Benchmark for fcc Co

### Bulk modulus
| source | value | notes |
|---|---|---|
| EAM (force field) | 176.1 GPa | calculated |
| SevenNet-0 (machine-learned potential) | 122.5 GPa | calculated |
| MACE-MPA-0 (machine-learned potential) | 206.2 GPa | calculated |
| LDA | 267.4 GPa | calculated |
| PBE | 214.1 GPa | calculated |
| PBE+rVV10L | 222.2 GPa | calculated |
| PBEsol | 242.3 GPa | calculated |
| AM05 | 233.8 GPa | calculated |
| PET-OMat-S (machine-learned potential) | 168.7 GPa | calculated |
| SevenNet-l3i5 (machine-learned potential) | 99.51 GPa | calculated |
| optB86b-vdW | 228 GPa | calculated |
| r2SCAN | 212.6 GPa | calculated |
| RPBE | 188.1 GPa | calculated |
| CHGNet 0.3.0 (machine-learned potential) | 120.9 GPa | calculated |
| lab | 182 GPa | 300 K |
| lab | 187 GPa | fcc |

### Poisson's ratio
| source | value | notes |
|---|---|---|
| LAK | 0.281 | calculated |
| RPBE | 0.289 | calculated |
| revPBE | 0.292 | calculated |
| optB88-vdW | 0.3 | calculated |
| MACE-MPA-0 (machine-learned potential) | 0.281 | calculated |
| PBEsol | 0.293 | calculated |
| WC | 0.306 | calculated |
| EAM (force field) | 0.347 | calculated |
| optB86b-vdW | 0.294 | calculated |
| PBE | 0.293 | calculated |
| r2SCAN | 0.282 | calculated |
| LDA | 0.295 | calculated |
| SevenNet-l3i5 (machine-learned potential) | 0.238 | calculated |
| PW91 | 0.304 | calculated |
| lab | 0.337 | β (fcc), 298 K |

### Thermal expansion at 300 K
| source | value | notes |
|---|---|---|
| r2SCAN | 8.5 10⁻⁶/K | calculated |
| PBEsol | 11 10⁻⁶/K | calculated |
| PBEsol, quasi-harmonic to first order | 10.45 10⁻⁶/K | calculated |
| r2SCAN, quasi-harmonic to first order | 8.5 10⁻⁶/K | calculated |
| lab | 12.3 10⁻⁶/K | β (fcc), polycrystal, 293 K, β-phase retained at room temperature |
| lab | 13.5 10⁻⁶/K | fcc |
| lab | 13.25 10⁻⁶/K | β, 298 to 773 K |

### Density
| source | value | notes |
|---|---|---|
| PBEsol | 9.415 g/cm³ | calculated |
| r2SCAN+rVV10 | 9.12 g/cm³ | calculated |
| LDA | 9.733 g/cm³ | calculated |
| r2SCAN | 9.03 g/cm³ | calculated |
| OFR2 | 9.31 g/cm³ | calculated |
| PBE | 8.989 g/cm³ | calculated |
| lab | 8.8 g/cm³ | fcc, 298 K |
| lab | 8.72 g/cm³ | beta, fcc, x-ray |

### Debye temperature
| source | value | notes |
|---|---|---|
| WC | 521.1 K | calculated |
| vdW-DF2 | 448.6 K | calculated |
| r2SCAN | 520.1 K | calculated |
| vdW-DF-cx | 525.6 K | calculated |
| PBEsol | 537.4 K | calculated |
| SevenNet-0 (machine-learned potential) | 376.1 K | calculated |
| LDA | 553.8 K | calculated |
| MACE-MPA-0 (machine-learned potential) | 513 K | calculated |
| MEAM (force field) | 472.1 K | calculated |
| optB86b-vdW | 517 K | calculated |
| PBE | 503.8 K | calculated |
| revPBE | 489.9 K | calculated |
| SevenNet-l3i5 (machine-learned potential) | 394.6 K | calculated |
| optB88-vdW | 490.7 K | calculated |
| lab | 410 K | cubic |

### C11
| source | value | notes |
|---|---|---|
| optB86b-vdW | 313.1 GPa | calculated |
| PBE | 293.8 GPa | calculated |
| PBE+rVV10L | 304.4 GPa | calculated |
| r2SCAN | 287.7 GPa | calculated |
| MACE-MPA-0 (machine-learned potential) | 292.7 GPa | calculated |
| LDA | 369.1 GPa | calculated |
| PW91 | 297.8 GPa | calculated |
| vdW-DF | 237.6 GPa | calculated |
| PBEsol | 333.7 GPa | calculated |
| optB88-vdW | 294 GPa | calculated |
| AM05 | 320.2 GPa | calculated |
| EAM (force field) | 213.5 GPa | calculated |
| WC | 324.8 GPa | calculated |
| LAK | 241.3 GPa | calculated |
| lab | 225 GPa | 298 K |